PBEsol run on Fe3Al (triiron aluminide), film, in (110) orientation,, about 8 Å thick, with Ru for the outermost Fe finished: calculated band gap = 0.00 eV
LDA run on ordered Ge0.5Si0.5O2 [Cmmm], (100) surface plane, 6.1 Å film finished: calculated band gap = 3.01 eV
WC run on ordered Sc0.5In0.5N [I4_1/amd], (001) surface plane, 4.5 Å film (remark: doubtful: the gap is so narrow that the bands may be crossed or inverted) finished: calculated band gap = 0.06 eV
RPBE run on wurtzite Si0.5Ge0.5 [P6_3mc], (11-20) surface plane, 9.8 Å film, hydrogen-capped finished: calculated band gap = 1.43 eV; vs experiment: Si0.5Ge0.5 (alloy, amorphous): optical gap = 1.43 eV (film, hydrogenated a-Si,Ge:H, about 50 at.% Ge, magnetron sputtered, Tauc plot)
HSE06 run on Cd4CsP3 [R-3m] finished: calculated band gap = 0.64 eV
optB88-vdW run on face-centered cubic ruthenium metal, (111) surface plane, 10.9 Å film finished: calculated band gap = 0.00 eV; vs experiment: bulk Ru (P63/mmc): band gap = 0 eV (a metal, no gap)
GW (G0W0@PBE) run on Al4As2PSb [Pm] finished: calculated band gap = 1.52 eV
SCAN run on Co4LaZn [P-6m2] finished: calculated band gap = 0.00 eV